First-principles data

LDA gives LaIr3Si2 (P6/mmm) a density of states within about 0.2 eV of the Fermi level of 0.246 states/eV per atom. PBEsol gives 18R-ZnS (R3m) (-1% [0001] uniaxial strain) a lattice constant a of 3.797 Å, a lattice constant c of 55.20 Å, a density of 4.226 g/cm³, a mean distance to the nearest neighbour of 2.313 Å, a shortest distance from Zn to its first shell of neighbours of 2.311 Å and a longest distance from Zn to its first shell of neighbours of 2.319 Å. As measured, unstrained ZnS (15R, R3m) has a = 3.822, c = 46.79 Å (hexagonal axes). As measured, unstrained ZnS (phase not stated) has a density of 4.09 g/cm³ (Irtran 2). PBE gives SrFeCO2 (P4/mmm) (spin-paired calculation) a calculated band gap of 0.00 eV. PBEsol predicts that ordered PbSe0.25S0.75 (Pm-3m) has a formation energy of -0.54 eV/atom. PBE gives BC2N (P2221) (-2.4% biaxial strain in the (010) plane) a volume of 5.7 Å³/atom. HSE06@PBE predicts that K2NiF4-type Ca2SiO4 has a calculated smallest direct gap of 7.183 eV. r²SCAN+rVV10 gives Zr2WTiO8 (Pm) (remark: doubtful: it includes the strain energy of another functional's geometry) a formation energy of -3.18 eV/atom. PET-OMAD-S (machine-learned potential) predicts that chalcopyrite CuGaSe2 (I-42d) (-1.6% biaxial strain in the (001) plane) has a volume of 21.2 Å³/atom. Experimentally, unstrained CuGaSe2 (I-42d) has a volume of 21.76 Å³/atom (293 K, diffraction). LDA predicts that a sheet of ordered Sn0.5Ge0.5Se0.5Te0.5 (uniaxial ε = +1.6% along the shortest lattice translation) has a calculated smallest direct gap of 0.708 eV. PET-OMat-S (machine-learned potential) gives PbZnSSe (P3m1) a volume of 29.1 Å³/atom. HSE06@PBE predicts that beta-GaAlO3 (ε_biax = +2.4% in the (010) plane) has a calculated smallest direct gap of 4.774 eV. Experiment gives GaAlO3 (alloy, R-3c) a band gap of 6.45 eV (film, XPS energy-loss onset). PBEsol gives zinc-blende Si0.5Ge0.5 (+1.5% biaxial strain parallel to (001), zero out-of-plane strain) a mean distance to the nearest neighbour of 2.422 Å, a shortest distance from Si to its first shell of neighbours of 2.422 Å and a longest distance from Si to its first shell of neighbours of 2.422 Å.